Simulation summary

According to r²SCAN, orthorhombic barium germanide BaGe2 [Cmmm] has a mean atomic volume of 28.5 A^3/atom. In the lab, BaGe2 (I41/amd) shows a volume of 27.76 Å³/atom (diffraction).
According to r²SCAN, MgSc2Se4 [Imma] has a mean atomic volume of 23.2 A^3/atom.